| Formula | Space group | System | Functional | Remark | Result | measured |
|---|---|---|---|---|---|---|
| cubic NaAu3TiTe4 | P-43m, no. 215 | - | SevenNet-l3i5 (machine-learned potential) | - | lowest optical phonon at the zone centre (negative if imaginary) -54.19 cm⁻¹ | - |
| orthorhombic palladium silicide | Immm, no. 71 | - | r2SCAN+D3(BJ) | - | density of states within about 0.2 eV of the Fermi level 0.302 states/eV per atom; mean Fermi velocity 9.088 10⁵ m/s; Drude plasma energy (mean over directions) 7.385 eV; Drude plasma energy (in the basal plane) 7.897 eV; Drude plasma energy (along c) 6.235 eV; resistivity times mean free path, ρλ (mean over directions) 8.881 10⁻¹⁶ Ω m² | Pd2Si (P-62m): plasma energy = 2.8 eV (Drude fit to optical constants) |
| wurtzite beryllium telluride | - | under biaxial strain of +1.2% in the (0001) plane | PET-MAD-S 1.6 (machine-learned potential) | - | volume 23.2 Å³ per atom | - |
| trigonal In4Bi | P-3m1, no. 164 | under uniaxial strain of -1.6% in the [1-100] direction | r²SCAN | - | lattice constant a 3.435 Å; lattice constant c 13.40 Å; density 7.990 g/cm³; mean distance to the nearest neighbour 3.308 Å; shortest distance from In to its first shell of neighbours 3.273 Å; longest distance from In to its first shell of neighbours 3.509 Å | - |
| triclinic CdHgZn2Se3Te | P1, no. 1 | - | PBEsol | - | formation energy -0.47 eV per atom | - |
| Y2PtAu | P4/mmm | - | WC | doubtful | density of states within about 0.2 eV of the Fermi level 0.723 states/eV per atom; mean Fermi velocity 5.211 10⁵ m/s | - |
| orthorhombic NbRuIrCo | Pmmm, no. 47 | - | PBEsol | - | density of states within about 0.2 eV of the Fermi level 0.842 states/eV per atom; mean Fermi velocity 4.121 10⁵ m/s; shear modulus (Hill average) 160.7 GPa; Young's modulus (Hill average) 409.0 GPa; Poisson's ratio (Hill average) 0.272; longitudinal speed of sound in a polycrystal 6.138 km/s | - |
| cubic SrYIr4 | F-43m, no. 216 | - | r2SCAN-L | - | density of states within about 0.2 eV of the Fermi level 0.906 states/eV per atom | - |
| cubic TaNbV4 | F-43m, no. 216 | - | PBEsol | - | resistivity times mean free path, ρλ (mean over directions) 8.159 10⁻¹⁶ Ω m²; Poisson's ratio (Hill average) 0.425; longitudinal speed of sound in a polycrystal 5.256 km/s; transverse speed of sound in a polycrystal 1.897 km/s; elastic Debye temperature 262.1 K | - |
| tetragonal silver(II) sulfate | I-4, no. 82 | - | MACE-MPA-0 (machine-learned potential) | doubtful: it relaxed to a cell whose proportions differ from the given one's by over 8% | elastic constant C44 11.81 GPa; Poisson's ratio (Hill average) 0.209; longitudinal speed of sound in a polycrystal 2.967 km/s; transverse speed of sound in a polycrystal 1.799 km/s; elastic Debye temperature 236.2 K | - |
| rhombohedral PdAl | R-3m, no. 166 | - | EAM (force field) | - | volume 16.1 Å³ per atom | - |
| rhombohedral SrCd3In6O12Te | R3m, no. 160 | - | PBEsol | - | shear modulus (Hill average) 13.17 GPa; Young's modulus (Hill average) 37.11 GPa; highest zone-centre vibration of the computed cell 630.7 cm⁻¹; energy of mixing from Sr4In6O12Te and Cd4In6O12Te in the I-43m structure 1.211 meV/atom; Poisson's ratio (Hill average) 0.409; longitudinal speed of sound in a polycrystal 4.128 km/s | - |
| rhombohedral Cu2SnBr6 | R-3, no. 148 | - | LDA | - | bulk modulus 22 GPa | - |
| monoclinic SrSnP2O8 | C2/m, no. 12 | - | SevenNet-l3i5 (machine-learned potential) | - | volume 13.9 Å³ per atom | SrSnP2O8 (C2/c): volume = 13.23 Å³/atom (293 K, diffraction) |
| monoclinic VWPt2 | C2/m, no. 12 | - | HISS | - | density of states within about 0.4 eV of the Fermi level 0.426 states/eV per atom | - |
| GaAl5P6 | P-4m2 | at 3 GPa | GLLB-SC | - | calculated band gap 2.63 eV | - |